Pb$_2$Ti$_2$P$_3$F$_3$ (Pmmm), -4.5% biaxial strain in the (001) plane by LDA → cell volume per atom 16.0 Å³ per atom
CePtSn (Pnma) by PBEsol → cell volume per atom 22.1 Å³ per atom [experimental value: CePtSn (Pna21): volume 23.07 Å³/atom (diffraction)]
Cd$_3$ZnSe$_4$ (Pm), +1.6% uniaxial strain along [100] by HSE06@PBE → computed band gap E$_g$ 1.43 eV
NbS$_2$ (niobium disulfide), 2D sheet by PBEsol → electron work function 6.10 eV